DFT (PBEsol) predicts that a (0001) surface slab of Ni2In3 (about 11 Å thick, with Ag for the outermost In) has an electron work function of 4.06 eV.

DFT (PBEsol) predicts that the (100) surface of InBi (P4/nmm) (12.2 Å film) has an electron work function of 4.14 eV.

DFT (PBEsol) predicts that the YPtZn (110) surface (I4mm) (7.5 Å film) has an electron work function of 3.63 eV.

RPBE gives the Pt2GeSi (100) surface (Pmn21) (7.3 Å film) an electron work function of 4.64 eV.

DFT (PBEsol) predicts that a nanosheet of SnZrTeSSe2 (remark: doubtful) has an electron work function of 5.54 eV.

PBE+D3(BJ) predicts that a sheet of ScSbSe2Te (R3m) (3 layers) (remark: doubtful) has an electron work function of 5.98 eV.

vdW-DF-cx gives a nanosheet of vanadium diselenide (P-3m1) (4 layers) an electron work function of 5.15 eV. Measurements on VSe2 (P-3m1) find a work function of 5 eV (film, 1 layer, 300 K, synchrotron photoemission).

DFT (PBEsol) gives the (001) surface of RhSn (P213) (10.2 Å film) an electron work function of 4.46 eV.

DFT-LDA predicts that the Au2AgSn (11-20) surface (P-6m2) (8.3 Å film) has an electron work function of 4.63 eV.

DFT-LDA gives a nanosheet of GeBi2S2Te2 (R3m) (2 layers) (remark: doubtful) an electron work function of 5.57 eV.

r²SCAN+rVV10 predicts that a sheet of BiNbC2 (R3m) (3 layers) (remark: doubtful) has an electron work function of 5.88 eV.

DFT (PBE) gives the (001) surface of W2MoSi6 (C222) (6.6 Å film) an electron work function of 4.26 eV.

DFT (PBEsol) predicts that the AgCuSn (001) surface (I4/mmm) (6.4 Å film) (remark: doubtful: the k-mesh, or the interpolation on it, may be too coarse) has an electron work function of 4.09 eV.

DFT (PBE) predicts that the WMo2 (001) surface (I4/mmm) (18.8 Å film) has an electron work function of 3.81 eV.

vdW-DF predicts that the D022 vanadium trialuminide (100) surface (5.7 Å film) has an electron work function of 4.16 eV.

DFT (PBE) gives the PtNiSi2 (100) surface (Pmn21) (3.5 Å film) an electron work function of 4.58 eV.